Calculated properties

| compound | symmetry | system | functional | remark | result | expt. |
|---|---|---|---|---|---|---|
| GaAl2P2As | Cm | - | PBE0@PBE | - | calculated band gap 2.69 eV | - |
| Sn3CGe2 | No. 119 | - | optB88-vdW | - | calculated band gap 0.00 eV | - |
| gallium aluminum nitride Ga2AlN3 | No. 156 | ordered, space group P3m1, 33% unlike pairs | PET-MAD-S 1.6 (machine-learned potential) | - | formation energy -1.00 eV per atom | - |
| TiGeO4 | No. 65 | (001) biaxial strain, ε = -0.8% | DFT (PBE) | doubtful | mean electronic relative permittivity 6.019; long-wavelength refractive index (mean over directions) 2.453 | - |
| zinc-blende indium monoantimonide | - | (001) biaxial strain, ε = +1.5% | revTPSS | - | calculated band gap 0.00 eV | unstrained InSb (zincblende, F-43m): band gap 0.18 eV (298 K) |
| AgFeNiAl | F-43m | - | DFT (PBE) | - | formation energy 0.00 eV per atom | - |
| Sn3Ge3Si4 | No. 44 | - | GFN1-xTB (tight binding) | - | volume 25.6 Å³ per atom | - |
| Ti-Ga compound TiGa3 | No. 221 | in the ScGa3 lattice | SCAN | - | density of states within about 0.2 eV of the Fermi level 0.569 states/eV per atom; mean Fermi velocity 5.609 10⁵ m/s | - |
| SrHfO3 | Imma | - | PBE0@PBE | - | calculated band gap 6.49 eV | SrHfO3 (cubic perovskite, Pm-3m): band gap 6.1 eV |
| CdK2H2Br2 | No. 123 | - | r2SCAN+D3(BJ) | - | mean electron effective mass 0.49 electron masses | - |
| niobium tungsten molybdenum selenide NbW2MoSe8 | No. 25 | -3.6% [001] uniaxial strain | PBE+D3(BJ) | - | energy relative to the unstrained cell 15.44 meV/atom; uniaxial stress, positive in tension -6.918 GPa | - |
| Na4Cl3Br | No. 139 | (100) biaxial strain, ε = -0.75% | PW91 | - | calculated band gap 4.77 eV | - |
| AuAlO2 | R-3m | at 3 GPa | DFT (PBE) | - | change in volume -2.081 % | - |
| tantalum niobium carbide TaNbC2 | No. 123 | -0.75% [110] uniaxial strain | r2SCAN meta-GGA | - | mean transverse strain 0.174 % | - |
| monoclinic indium digermanate | - | - | HSE06@PBE | - | calculated smallest direct gap 3.768 eV | band gap 4.43 eV |
| CsCl-type AlSc | - | (111) biaxial strain, ε = +1.5% | DFT (PBE) | - | lowest optical phonon at the zone centre (negative if imaginary) 258.1 cm⁻¹ | - |
| rock-salt hafnium(IV) carbide | No. 225 | - | DFT-LDA | - | formation energy -1.09 eV per atom | formation enthalpy -208 kJ/mol (298 K) |
| barium cadmium phosphide BaCd2P2 | No. 164 | under biaxial strain of +1.6% in the (0001) plane, other dimensions fixed | DFT (PBEsol) | doubtful | mean electron effective mass 0.05 electron masses | - |
| In6VGe2O9 | I4/mmm | - | PBE+U | - | net magnetic moment 0.17 μB per atom | - |
| indium aluminum gallium selenide In3AlGa2Se6 | - | two-dimensional crystal, both in-plane lattice constants changed by +2.4% | HSE06@PBE | - | calculated band gap 2.09 eV | - |
| PbGeC2 | No. 115 | - | DFT-LDA | - | formation energy 1.10 eV per atom | - |
| GeSi7 | No. 25 | strained +3% in shear between [100] and [010] | PET-OMAD-S (machine-learned potential) | - | lowest optical phonon at the zone centre (negative if imaginary) 99.67 cm⁻¹ | - |
| VTaCSi | R3m | - | DFT-LDA | - | density of states within about 0.2 eV of the Fermi level 0.865 states/eV per atom; mean Fermi velocity 3.587 10⁵ m/s | - |
| cesium rubidium magnesium iodide CsRbMg2I6 | No. 187 | - | PET-MAD-S 1.6+D3(BJ) (machine-learned potential) | - | bulk modulus 17 GPa | - |
| CrBO3 | R-3c | - | DFT (PBEsol) | - | calculated band gap 1.38 eV | - |
| palladium niobium sulfide Pd3Nb2S8 | No. 55 | (001) biaxial strain, ε = -2.25% | DFT (PBE) | - | volume 20.7 Å³ per atom | - |
| calcium oxide CaO3 | No. 25 | - | PBE+D3(BJ) | - | density of states within about 0.2 eV of the Fermi level 0.262 states/eV per atom; mean Fermi velocity 6.038 10⁵ m/s | - |
| lutetium scandium selenide Lu3Sc5Se | No. 189 | in the Lu3Sc5Te lattice | r2SCAN meta-GGA | - | density of states within about 0.2 eV of the Fermi level 1.076 states/eV per atom | - |
| tungsten molybdenum selenide WMoSe4 | No. 51 | (100) biaxial strain, ε = +3% | GLLB-SC | - | calculated smallest direct gap 1.452 eV | unstrained WMoSe4 (alloy, P63/mmc): smallest direct gap 1.6 eV (80 K, reflectance) |
| tetragonal diplatinum silicide | - | (110) biaxial strain, ε = +1.2% | DFT (PBEsol) | - | lattice constant a 3.939 Å; lattice constant c 6.022 Å; density 14.87 g/cm³; mean distance to the nearest neighbour 2.479 Å; shortest distance from Pt to its first shell of neighbours 2.479 Å; longest distance from Pt to its first shell of neighbours 3.011 Å | unstrained Pt2Si (tetragonal, I4/mmm): a = 3.933, c = 5.91 Å; unstrained Pt2Si (α, ZrH2 type, I4/mmm): density 15.196 g/cm³ (at 34 at.% Si, X-ray density) |
| Ag6GeCrS8 | Pm | +2% biaxial strain in the (010) plane, other dimensions held | DFT (PBEsol) | - | energy relative to the unstrained cell 7.727 meV/atom; mean in-plane stress, positive in tension 2.795 GPa | - |
| Mg3HgS2Se2 | No. 156 | (11-20) biaxial strain, ε = -3% | r2SCAN meta-GGA | - | energy relative to the unstrained cell 10.42 meV/atom; mean in-plane stress, positive in tension -2.062 GPa | - |